Calculated properties

According to HSE03, In2B2PAs3 in Cm (+1.5% biaxial strain parallel to (010), zero out-of-plane strain) has a computed smallest direct gap of 0.265 eV.
At the HSE06 level, Sn2Ge3Te5 in R-3m shows a computed smallest direct gap of 0.230 eV.
At the r2SCAN+rVV10 level, GePt2S4Se2 in P3m1 (same cell size and shape as SnPt2S4Se2) (remark: doubtful: the gap is so narrow that the bands may be crossed or inverted) shows a computed smallest direct gap of 1.079 eV.
According to r2SCAN-L, CaMg5Se6 in C2/m ((100) plane strained biaxially by -0.8%) has a computed smallest direct gap of 3.045 eV.
According to HISS, C14H12N2S4 in P-1 has a computed smallest direct gap of 1.983 eV.
At the HSE06 level, hexagonal SrNiO3 in P63/mmc (+3% strain along [1-100], no Poisson relaxation) shows a computed smallest direct gap of 3.287 eV, a hole mass (harmonic mean over directions) of 2.241 m_e, an energy relative to the unstrained cell of 5.683 meV/atom and a uniaxial stress, positive in tension of 4.877 GPa.
At the HSE06+D3 level, chlorothiazide (C7H6ClN3O4S2) in P1 ((001) plane strained biaxially by +1%) shows a computed smallest direct gap of 4.632 eV.
According to BLYP, CaLaBiZrO6 in R3 has a computed smallest direct gap of 3.636 eV.
At the HSE03 level, C6H6TlIO2 in P-1 (same cell size and shape as C6H6AlIO2) shows a computed smallest direct gap of 3.714 eV and a hole mass (harmonic mean over directions) of 2.607 m_e.
At the HSE06 level, K2AgAuO2 in C2/m shows a computed smallest direct gap of 2.907 eV and a hole mass (harmonic mean over directions) of 0.954 m_e.
At the HISS level, C5H4N2O2 in P21/m shows a computed smallest direct gap of 5.098 eV.
At the r2SCANh level, orthorhombic BaSi2 ((100) plane strained biaxially by +2.4%) shows a computed smallest direct gap of 1.493 eV. As measured, BaSi2 (Pnma) has a smallest direct gap of 1.39 eV (film, 500 nm, 295 K, direct absorption edge from photocurrent spectrum).
At the rMS-RPBEl level, Ag2SiS3 in P21/c (+3% strain along [010], no Poisson relaxation) shows a computed smallest direct gap of 1.834 eV.
At the HSE06 level, ZrTiFe2Ir2In2 in P-4m2 (same cell size and shape as ZrTiFe2Ir2Al2) (remark: doubtful) shows a computed smallest direct gap of 1.046 eV.
At the AM05 level, Lu2AlNbO7 in Cm shows a computed smallest direct gap of 4.149 eV.
At the HSE06 level, Ruddlesden-Popper Ba2ZrO4 in I4/mmm (+2% uniaxial deformation along [001]) shows a computed smallest direct gap of 4.907 eV, a median energy of the optical transitions of 10.28 eV, an energy relative to the unstrained cell of 2.954 meV/atom and a uniaxial stress, positive in tension of 2.956 GPa.